Computed values

1. Al2SbCl (P-6m2): GGA-PBE (remark: doubtful: it includes the strain energy of another functional's geometry) enthalpy of formation -0.06 eV/atom
2. Zr3Si3N8 (R3): GGA-PBEsol hole conductivity effective mass (directional harmonic mean) 1.424 m₀
3. fluorite-type strontium chloride (Fm-3m), +2.25% shear strain between [110] and [001]: HSE06@PBE calculated smallest valence-to-conduction band gap at the same k-point 6.802 eV [experiment: unstrained SrCl2 (Fm-3m): band gap = 7.5 eV (Cl K and L2)]
4. K5LiSe3 (P-62m): PBE+D3(BJ) (remark: doubtful: it includes the strain energy of another functional's geometry) enthalpy of formation -1.02 eV/atom
5. rock-salt vanadium nitride: PET-OMAD-S (machine-learned potential) (remark: without LO-TO splitting) highest phonon wavenumber at q = 0 (without LO–TO splitting) 403 cm⁻¹
6. Ge2WO5 (C2/m): GGA-PBE (remark: doubtful: it includes the strain energy of another functional's geometry) enthalpy of formation -1.62 eV/atom
7. YInAlGaO6 (R3), -0.5% biaxial strain in the (0001) plane: RPBE calculated band gap E_g 3.00 eV
8. W2GeSiO8 (C2/m): r²SCAN enthalpy of formation -2.13 eV/atom
9. Ta3NbO10 (Cm): r²SCAN calculated band gap E_g 2.35 eV
10. TiRu (Pm-3m), at 3 GPa: GGA-PBEsol crystal density 8.869 g/cm^3, average nearest-neighbor distance ⟨d_NN⟩ 2.626 Å, mean distance between the titanium site and the 14 closest atoms 2.800 Å
11. LuScAl2O6 (R32): GGA-PBE V/N 9.9 Å3/atom
12. GaB4N3P2 (R3m), +1% biaxial strain in the (0001) plane: GGA-PBEsol strain energy per atom 2.573 meV/atom, mean in-plane stress σ_∥ (positive = tensile) 4.598 GPa
13. perovskite potassium nickel trifluoride: GGA-PBE unit-cell edge length a 4.058 Å, crystal density 3.845 g/cm^3, average nearest-neighbor distance ⟨d_NN⟩ 2.197 Å [experiment: a = 4.012 Å (perovskite, cubic or pseudocubic cell), density = 3.986 g/cm³ (cubic perovskite, 298 K, X-ray density)]
14. InGaB2N4 (Amm2): GGA-PBEsol conduction-band effective mass 0.27 m₀
15. Cu2ZnTiS4 (I-4): MACE-MPA-0 (machine-learned potential) energy relative to the I-42m phase 0.94 meV/atom
16. sulfur (P3121): LDA VRH shear modulus G 12.04 GPa, E_VRH 30.99 GPa, second-order elastic constant C11 22.17 GPa, second-order elastic constant C12 10.02 GPa, second-order elastic constant C13 23.99 GPa, second-order elastic constant C33 136.7 GPa [experiment: S (Fddd): Young's modulus = 19.4 GPa; S (orthorhombic, Fddd): shear modulus = 5.3 GPa (single crystal, 298 K, isotropic average)]
17. MgZnO2 (P3m1), -0.5% uniaxial strain along [1-100]: GW (G₀W₀@LDA) calculated band gap E_g 3.64 eV [experiment: Mg0.5Zn0.5O (alloy): band gap = 4.5 eV (film, metastable solid solution)]
18. Cs2RbMn3F9 (P63/mmc): r²SCAN largest single-site spin moment (m_max) 4.600 μB
19. InBPSb (Pmm2): GGA-PBEsol enthalpy of formation 0.18 eV/atom
20. ZrCuSi2 (P4/nmm), -2% biaxial strain in the (001) plane: r²SCAN strain along the (001) plane normal 1.972 %
21. cubic CsHgCl3 (Pm-3m), -0.75% uniaxial strain along [110]: PBEsol+D3 (remark: without LO-TO splitting) highest phonon wavenumber at q = 0 (without LO–TO splitting) 245 cm⁻¹
22. tantalum oxytribromide (C2/m): r2SCAN+D3(BJ) conduction-band effective mass 1.99 m₀
23. Ga4Al2P3As3 (Cm), +1% uniaxial strain along [010]: PET-OMat-S (machine-learned potential) V/N 22.4 Å3/atom
24. hexagonal lithium iodide, -2.25% biaxial strain in the (0001) plane: GGA-PBEsol conduction-band effective mass 0.33 m₀